Simulation summary

| crystal | space group | case | method | remark | V/N [Å^3/atom] | measured |
|---|---|---|---|---|---|---|
| monoclinic Tl3Cu5O4 | C2 | - | GGA-PBEsol | - | 17.6 | - |
| orthorhombic TaNbAsP | Imm2 | (100) in-plane biaxial strain of +0.5% | SevenNet-0 (machine-learned potential) | - | 17.1 | - |
| ferroelectric orthorhombic HfO2 | - | uniaxial [010] strain of -0.8% | GGA-PBE | - | 11.2 | unstrained HfO2 (P21/c): volume = 11.53 Å³/atom (diffraction) |
| orthorhombic MoCoP | Pnma | - | GGA-PBE | - | 12.1 | - |
| GeSi3 | P21/m | - | r²SCAN | - | 20.8 | - |
| Sc3AlN4 | R-3m | -1.6% uniaxial strain along [0001] | GGA-PBEsol | - | 10.4 | - |
| monoclinic Hf2N2O | C2/c | (001) in-plane biaxial strain of -3% | GGA-PBEsol | - | 11.9 | - |
| gamma-TiAl | P4/mmm | - | GGA-PBE | - | 16.2 | - |
| monoclinic AgCrS2 | C2/m | - | GGA-PBEsol | - | 18.0 | AgCrS2 (R3m): volume = 17.93 Å³/atom (4 K, diffraction) |
| NaNbSeS | P-6m2 | -1.5% uniaxial strain along [0001] | MACE-MPA-0 (machine-learned potential) | - | 19.4 | - |
| tetragonal VFe3N | P4/mmm | (110) in-plane biaxial strain of -1% | LDA | doubtful | 9.7 | - |
| tetragonal PtMn | P4/mmm | uniaxial [001] strain of +1% | PET-OMat-S (machine-learned potential) | doubtful: it relaxed to a cell whose proportions differ from the given one's by over 8% | 15.0 | unstrained PtMn (P4/mmm): volume = 13.79 Å³/atom (diffraction) |
| HfTi6C7 | R-3m | -1.5% biaxial strain in the (0001) plane | GFN1-xTB (tight binding) | - | 9.9 | - |
| Ta2CSi | Pmmn | - | GGA-PBE | - | 14.2 | - |
| monoclinic Co4TiZrSi4 | C2/m | - | GGA-PBE | - | 13.3 | - |
| tetragonal ordered W0.5Mo0.5S3 | P4mm | - | GGA-PBE | - | 32.9 | - |